First-principles data

Calculations on the 119Sn Mössbauer spectrum of Sn(SO4)2 (space group P21/c) with r2SCAN yield an average Mössbauer isomer shift (IS) referenced to CaSnO₃ or SnO₂ of -0.19 mm/s.
In the lab, C2H6Cl3O2Ta (P-1) shows a volume of 13.59 Å³/atom (100 K, diffraction). Calculations on C2H6Cl3O2Ta (space group P-1) with r2SCAN+rVV10 yield an average volume per atom of 13.2 Å³ per atom.
With r2SCAN + SOC, we obtain for Rb₂TaTe₃ (rubidium tantalum telluride) (space group P1̄) a valence-band spin splitting of 0.00 meV, a valence-band spin-splitting coefficient α of 0.00 eV Å, a CB spin splitting of 0.00 meV and a spin-splitting parameter α of the conduction band of 0.00 eV Å.
With r2SCAN, we obtain for Y6GeAs3S2 (space group C2/m) an average interband ε₂ between 800 and 2500 nm of 6.0.
Calculations on the Fe-Co-Pt compound Fe₅CoPt₂ (space group I4/mmm) with r2SCAN yield an optical dielectric constant (real part, 633 nm) of -5.2 and an Im(ε) at 633 nm of 20.
With r2SCAN+rVV10, we obtain for B₂S₂O₉ (space group C2) an electron effective mass m* (in-plane) of 0.63 m0, an n-type DOS effective mass of 0.64 m0, an effective density of states at the conduction band edge at 300 K of 1.3e+19 per cm³, an energy separation between the two lowest conduction bands of 0.84 eV, a hole effective mass m_h* of 3.8 m0 and a m_h* (∥ layers) of 4.9 m0.
With r2SCAN, we obtain for Ca3Pt2P3 (space group Cmcm) a (ρλ)_max (worst transport axis) of 178 ×10⁻¹⁶ Ω m².
Calculations on Ca₂MnNb₂O₈ (calcium manganese niobium oxide) (space group C2/c) with r2SCAN+U yield a formation energy from the elements of -3.02 eV/atom.